Q: What does PBEsol give for Hf3MoC4 (R-3m) (+2.25% biaxial strain in the (0001) plane, other dimensions held) (remark: doubtful)?
A: The E_strained − E_unstrained is 23.28 meV per atom.

Task: estimate the MS2 result for ZrMoN₂ (P3̄m1) (P-3m1 order with 25% unlike pairs) (remark: doubtful: it includes the strain energy of another functional's geometry).
Answer: total energy with respect to the P3m1-ordered phase -15.21 meV per atom

Task: estimate the r2SCAN result for an isolated sheet of PdSeO₃.
Answer: ionisation energy 5.55 eV

Task: estimate the PBEsol result for TiWAl₆ (P4/mmm).
Answer: elastic stiffness c33 277.0 GPa, elastic stiffness c44 106.0 GPa, polycrystalline Poisson's ratio ν (Hill average) 0.205, longitudinal wave velocity of the polycrystalline aggregate 6.952 km/s, polycrystalline shear wave velocity 4.237 km/s and Θ_D (elastic) 563.8 K

Q: What does LDA give for NbWO4 (Cmmm) (-0.8% biaxial strain in the (100) plane)?
A: The V/N is 11.0 Å^3/atom.

Task: estimate the PBE result for ordered In₀.₂₅Ga₀.₇₅Sb (P4̄3m) (-2.25% biaxial strain in the (111) plane).
Answer: V/N 30.4 Å^3/atom

Task: estimate the PBE result for ScYAl2O6 (R32).
Answer: V/N 10.0 Å^3/atom

Q: What does LDA give for Ga₃PAs₂ (P3m1)?
A: The formation enthalpy is -0.34 eV atom⁻¹.

Task: estimate the PBEsol result for NaCuS (P4/nmm) (+1% biaxial strain in the (001) plane) (remark: without LO-TO splitting).
Answer: highest optical phonon frequency at Γ 267 1/cm

Task: estimate the optB88-vdW result for SnSi7 (P-43m) (-1% biaxial strain in the (001) plane).
Answer: V/N 21.8 Å^3/atom

Task: estimate the PBEsol result for Si₃GeN₄SeO (P1) (+1.5% biaxial strain in the (100) plane, other dimensions held).
Answer: calculated band gap E_g 3.42 eV

Q: What does PBE give for BiFe₂SbO₆ (Cm) (+2% biaxial strain in the (100) plane)?
A: The V/N is 14.9 Å^3/atom.

Task: estimate the PBEsol result for ordered Sn₀.₅Ge₀.₅Bi₂Te₄ (C2/m) (-1.5% biaxial strain in the (001) plane).
Answer: electronic DOS in a window of about ±0.4 eV centered on the Fermi energy 0.449 states/eV per atom

Task: estimate the PET-OMAD-S (machine-learned potential) result for TaHf4C2N3 (R-3m) (+1.6% biaxial strain in the (0001) plane).
Answer: E_strained − E_unstrained 8.329 meV per atom and half-trace of the in-plane stress tensor (compression negative) 7.095 GPa

Task: estimate the r²SCAN+rVV10 result for 1T-PtSe2 (P-3m1) (-1.2% biaxial strain in the (0001) plane) (remark: doubtful: it relaxed to a cell whose proportions differ from the given one's by over 8%).
Answer: V/N 21.5 Å^3/atom
Experiment gives unstrained PtSe2 (P-3m1) a volume of 20.18 Å³/atom (diffraction).

Task: estimate the GW (G₀W₀@PBE) result for HfSnS₂Se₂ (P3m1) (-1.5% uniaxial strain along [11-20]).
Answer: calculated band gap E_g 1.25 eV

Q: What does MACE-MPA-0 (machine-learned potential) give for rock-salt YSb (Fm-3m) (on the lattice of YBi) (remark: without LO-TO splitting)?
A: The highest optical phonon frequency at Γ is 125 1/cm.

Task: estimate the PBEsol+D3(BJ) result for In₂AlP₂Sb (P3m1).
Answer: electronic DOS in a window of about ±0.2 eV centered on the Fermi energy 0.048 states/eV per atom

Task: estimate the PBEsol result for Cs₂AuAsCl₆ (Fm3̄m).
Answer: calculated band gap E_g 0.00 eV

Task: estimate the PBEsol result for CsCl-type ScMg.
Answer: V/N 22.6 Å^3/atom

Q: What does LDA+U give for HgF₂ (Fm3̄m) (on the lattice of CdF2)?
A: The bulk elastic modulus is 181 GPa.
Experimentally, HgF2 (Fm-3m) has a bulk modulus of 94.4 GPa (powder, high-pressure X-ray diffraction).

Q: What does PBEsol give for K₂Na₂OI₂ (I4/mmm)?
A: The bulk elastic modulus is 18 GPa.

Task: estimate the PBE result for Ti₃Nb₂VN₆ (Amm2).
Answer: V/N 9.8 Å^3/atom

Task: estimate the PBE result for ordered NiGe₀.₂₅Si₀.₇₅ (R3) (+1% biaxial strain in the (0001) plane).
Answer: a-axis lattice constant 6.499 angstrom, c-axis lattice parameter 7.928 angstrom, calculated density 6.729 g/cm3, average nearest-neighbor distance 2.389 angstrom, minimum distance from Ni to its nearest neighbors 2.375 angstrom and largest Ni–ligand distance in the first coordination shell 2.890 angstrom